Formula	Symmetry	Method	Remark	Total (electronic + ionic) dielectric constant	measured
ordered Sn0.75Si0.25C	P-43m	DFT (PBEsol)	-	13.2	-
RbAlF4	P4/mbm	DFT (PBEsol)	-	7.0	-
SnSi2GeO8	P2	DFT (PBEsol)	-	14.4	-
MgCd2C3N6	C2/m	DFT (PBEsol)	-	10.9	-
wurtzite ZnS	P6_3mc	DFT (PBEsol)	-	8.8	ZnS (F-43m): static permittivity 8.9 (300 K, oscillator fit to infrared reflectivity)
ordered AgBr0.25Cl0.75	Pm-3m	DFT (PBE)	-	17.6	-
HgZn3S2Se2	Cm	DFT (PBE)	doubtful	13.5	-
Al4As3P	P-43m	DFT (PBEsol)	doubtful	11.3	-
TiSiO4	Cmmm	DFT (LDA)	doubtful	62.1	Ti0.5Si0.5O2 (alloy): static permittivity 23 (sol-gel film calcined at 600 C, 0.5 kHz to 13 MHz, approximate)
B1 LiBr	-	DFT (PBE)	-	17.3	static permittivity 13.33
ordered BaI1.75Cl0.25	Pm	DFT (LDA)	-	10.3	-
KNa3Te2O6	P-3	DFT (PBEsol)	-	12.5	-
Li4H3ZnN3	Imm2	DFT (PBE)	-	11.9	-
InGaAl2Se6	P1	DFT (PBEsol)	doubtful	11.1	-
NaLiTaNbO6	R3	DFT (PBEsol)	-	17.8	-
ScInGe2O7	C2	DFT (PBE)	-	15.0	-
MgZnSiO4	Imma	DFT (PBE)	-	10.5	-
BaAlBTiO6	R3	DFT (PBE)	-	13.2	-
MgSiO3	C2/m	DFT (PBEsol)	-	12.5	MgSiO3 (phase not stated): static permittivity 6 (ceramic, at 1 MHz)
Th2O2SeS	P4mm	DFT (PBEsol)	doubtful	25.2	-
ZrSiC2	P6_3mc	DFT (PBEsol)	doubtful	20.1	-
InAlO3	C2/m	DFT (PBEsol)	-	9.0	-
ordered BaSe0.75S1.25	P1	DFT (LDA)	doubtful	11.6	-
ordered Hf0.5Ti0.5O2	P2_1/m	DFT (PBEsol)	-	10.4	Hf0.5Ti0.5O2 (alloy, Pbcn): static permittivity 33 (293 K, dielectric measurement at 1 kHz)